crystal & space group & case & experiment & theory & remark & result \\
\hline
Fe12Al3Ga & Imm2 & spins alternating (010) planes & - & DFT-PBEsol & - & density 7.660 g/cm³; mean distance to the nearest neighbour 2.460 Å \\
Y4PtNi3 & I4/mmm & - & - & hybrid DFT (HSE06) & - & density of states within about 0.4 eV of the Fermi level 0.523 states/eV per atom \\
Ni3AuIn2 & P6/mmm, #191 & -1.6% biaxial strain parallel to (0001) & - & DFT (LDA) & - & volume 15.5 Å³ per atom \\
MgNa2SnS4 & I-4 & on the lattice of MgNa2SnSe4 & - & MGGAC & - & electron effective mass 0.42 electron masses \\
C24H16S2 & P21/c, #14 & at p = 1 GPa & - & rVV10 & - & computed band gap 1.60 eV \\
HfZrNbN3 & P3m1 & - & - & PET-OMat-S (machine-learned potential) & - & bulk modulus 255 GPa \\
calcium orthogermanate (Ca2GeO4) & I4/mmm, #139 & at p = 16 GPa & - & HSE06+BSE & - & refractive index at 589 nm with excitons 1.927 \\
Au6InGe & Fmmm, #69 & - & - & DFT (LDA) & - & density of states within about 0.4 eV of the Fermi level 0.307 states/eV per atom \\
HfPtS3Te & P3m1 & +4.5% uniaxial strain along [0001], other dimensions held & - & r²SCAN+rVV10 & doubtful & hole mass (harmonic mean over directions) 2.479 m_e \\
ordered AlP0.2As0.8 & R-3m, #166 & +2.4% uniaxial deformation along [0001] & - & vdW-DF-cx & - & density of states within about 0.2 eV of the Fermi level 0.343 states/eV per atom \\
ferroelectric orthorhombic zirconia & - & - & ZrO2 (monoclinic, P21/c): smallest direct gap 5.3 eV (electron energy loss spectroscopy) & r²SCAN0 & - & computed smallest direct gap 6.831 eV \\
Mg3N2 & P-3m1 & - & - & hybrid DFT (HSE06) & - & volume 11.4 Å³ per atom \\
Sr2FeZnO6 & Fm-3m & at 6 GPa & - & PBEsol+DMFT & - & largest lasting moment of a d shell in the paramagnet 2.864 μB; largest instantaneous moment of a d shell 3.134 μB \\
Sr2TiBiSe6 & R-3, #148 & - & - & hybrid DFT (HSE06) & doubtful: the average over energy may be far from the value at the Fermi level itself, and can even change the other way & density of states within about 0.2 eV of the Fermi level 0.485 states/eV per atom \\
YTaGa & P4/nmm, #129 & - & - & AM05 & - & volume 21.1 Å³ per atom \\
Ta5Ru & Cmmm, #65 & - & - & RPA@r²SCAN & - & formation energy -0.18 eV per atom \\
HgTlN3O6 & R3, #146 & - & - & hybrid DFT (HSE06) & - & electron effective mass 0.46 electron masses \\
spinel magnesium orthogermanate & - & at p = 7.5 GPa & Mg2GeO4 (spinel, Fd-3m): optical gap 5.1 eV (film, spectroscopic ellipsometry) & hybrid DFT (HSE06) & - & computed smallest direct gap 5.604 eV; hole mass (harmonic mean over directions) 0.926 m_e \\
Cs2KHSe2O8 & C2/m, #12 & - & - & hybrid DFT (HSE06) & - & lattice constant a 11.13 Å; lattice constant b 6.143 Å; lattice constant c 8.757 Å; density 3.660 g/cm³; mean distance to the nearest neighbour 1.835 Å; β of the conventional cell 116.3 ° \\
Hf5CrN6 & C2/m, #12 & - & - & DFT-PBEsol & not the ground state & mean distance from the Hf site to its 6 nearest neighbours 2.236 Å \\
sulfur (S) & P21/c, #14 & -3.6% uniaxial deformation along [001] & - & rev-vdW-DF2 & - & hole mass (harmonic mean over directions) 1.111 m_e; energy relative to the unstrained cell 1.461 meV/atom; uniaxial stress, positive in tension -0.477 GPa \\
Mo2WSe6 & C2/m, #12 & - & - & SevenNet-0 (machine-learned potential) & doubtful: it includes the strain energy of another functional's geometry & formation energy -0.58 eV per atom \\
Pt3NiTe8 & R-3m, #166 & - & - & rev-vdW-DF2 & - & computed band gap 0.00 eV \\
LiH4PCO3 & P21/c, #14 & -2.4% uniaxial deformation along [010] & - & r²SCAN+D3(BJ)-ATM & - & energy relative to the unstrained cell 0.602 meV/atom; uniaxial stress, positive in tension -0.808 GPa \\
B2 CoFe & - & +1.6% [001] uniaxial strain, lateral dimensions fixed & unstrained Fe0.5Co0.5 (B2, Pm-3m): ordered moment 3 μB (for Fe, ordered alloy, approximate value, polarised neutron diffraction) & DFT (r2SCAN) & - & density of states within about 0.2 eV of the Fermi level 0.327 states/eV per atom; mean Fermi velocity 6.840 10⁵ m/s; spin polarisation near the Fermi level -21.09 %; largest spin moment on one atom 3.113 μB; orbital moment of the most magnetic element 0.046 μB; energy relative to the unstrained cell 2.637 meV/atom \\
NbMoGa6 & P4/mmm, #123 & - & - & r²SCAN+rVV10 & - & computed band gap 0.00 eV \\
Mn2Hg3Se2Te3 & C2/m & - & - & DFT (r2SCAN) & - & mean distance from the Mn site to its 6 nearest neighbours 2.657 Å \\
Fe2Pt2PdMn2Ni & C2/m, #12 & - & - & PET-OMat-S (machine-learned potential) & - & shear modulus (Hill average) 69.98 GPa; Young's modulus (Hill average) 176.0 GPa; Poisson's ratio (Hill average) 0.257; longitudinal speed of sound in a polycrystal 4.270 km/s; transverse speed of sound in a polycrystal 2.441 km/s; elastic Debye temperature 337.2 K \\
MgZrTe2 & P63/mmc, #194 & - & - & hybrid DFT (HSE06) & doubtful: it includes the strain energy of another functional's geometry & formation energy -0.95 eV per atom \\
PbSn2Mg2Te5 & I4mm, #107 & - & - & hybrid DFT (HSE06) & - & computed smallest direct gap 0.877 eV \\
Fr2NiH4 & I4/mmm & on the lattice of Fr2PtH4 & - & r²SCAN+rVV10 & doubtful & hole mass (harmonic mean over directions) 7.361 m_e \\
Ca2CdCuO4 & Cmmm, #65 & - & - & DFT (r2SCAN) & - & formation energy -1.97 eV per atom \\